Calculated properties

gallium(III) nitride [P63/mmc] | PET-OMAD-S (machine-learned potential) (remark: doubtful: it includes the strain energy of another functional's geometry) | ΔHf: -0.17 eV atom⁻¹ [measured: GaN (P63mc): formation enthalpy = -130 kJ/mol (a quantity whose measured values have been debated)]
HfZrSi2O8 [C222] | HSEsol | calculated energy gap: 5.24 eV